Simulation summary

Ag2ZnSiS2Se2 [C2] | GGA-PBEsol | bulk elastic modulus 65 GPa
cubic RuRhP [F-43m] | GGA-PBEsol | bulk elastic modulus 262 GPa
cubic Ca4Sc6O13 [I-43m] | MACE-MPA-0 (machine-learned potential) | bulk elastic modulus 67 GPa
monoclinic BaSr4N2Se2 [C2/m] | PBEsol0 | bulk elastic modulus 49 GPa
tetragonal RuIrNi2Si8 [P4/mmm] | HSE | bulk elastic modulus 178 GPa
NbIr3 [R-3m] | r²SCAN | bulk elastic modulus 341 GPa
Ta2Ru2PtCo3 [C2/m] | GGA-PBEsol | bulk elastic modulus 287 GPa
SrMgCu2Ge2 [P-3m1] | GGA-PBEsol | bulk elastic modulus 71 GPa
CuAu-ordered InCuS2 [P-4m2] | GGA-PBEsol | bulk elastic modulus 77 GPa [experimental value: InCuS2 (I-42d): bulk modulus 75 GPa]
HfZrGa [P63/mmc] | HSE | bulk elastic modulus 117 GPa
hexagonal LiLa2C3O9F [P-6m2] | GGA-PBEsol | bulk elastic modulus 98 GPa
orthorhombic Ta5Bi [Cmmm] | SevenNet-l3i5 (machine-learned potential) (remark: doubtful: it relaxed to a cell whose proportions differ from the given one's by over 8%) | bulk elastic modulus 170 GPa